Computed values

compound; space group; method; bulk modulus [GPa]; expt.
tetragonal Y₅Mg₄Ru₄; I4/m; r²SCAN; 80; -
ThCr2Si2-type LaCo2P2; I4/mmm; r²SCAN; 123; -
LaFe4Sn6; I-42m; r²SCAN; 76; -
rhombohedral AcHIBr; R3m; r²SCAN+rVV10; 22; -
tetragonal Al₈Ge; I4/mmm; r²SCAN; 89; -
orthorhombic Sc₂CrIrO₈; Cmmm; r²SCAN; 207; -
CaFe2O4-type BaEr₂O₄; -; r²SCAN; 133; -
monoclinic YSc₂ZrAs₄; P2/m; r²SCAN; 97; -
orthorhombic Mg₅HfPt₆; Cmmm; r²SCAN; 143; -
orthorhombic La₅CoBi₂; Pbam; r²SCAN+rVV10; 48; -
rhombohedral YInSe₂; R-3m; r²SCAN+rVV10; 43; -
La2ZnP; Cmcm; r²SCAN+rVV10; 60; -
4H-SrMnO3; P63/mmc; r²SCAN+U; 140; bulk modulus 136 GPa (4-layer polytype, powder, compression in nitrogen medium to 40 GPa)
AgCuAl2Se4; I-42m; r²SCAN; 66; -
tetragonal Zr₂Co₅GaB₂; P4/mbm; r²SCAN; 195; -
HfZr3C2Sb2; P3m1; r²SCAN; 145; -
tetragonal Sc₃Mg₂Ag; P4/mmm; r²SCAN; 60; -
BSF; P21/m; r²SCAN+rVV10; 22; -
tetragonal HfCuAl₂; P4/mmm; r²SCAN; 124; -
TaW3; Fm-3m; r²SCAN; 292; -
cubic Mn₄P₆N₁₂S; I-43m; r²SCAN; 153; -
La4Ir3Cu; Pmm2; r²SCAN; 81; -
rhombohedral Sc₈C₃S₄F; R-3m; r²SCAN; 120; -
tetragonal Pd₈Pt; I4/mmm; r²SCAN; 193; -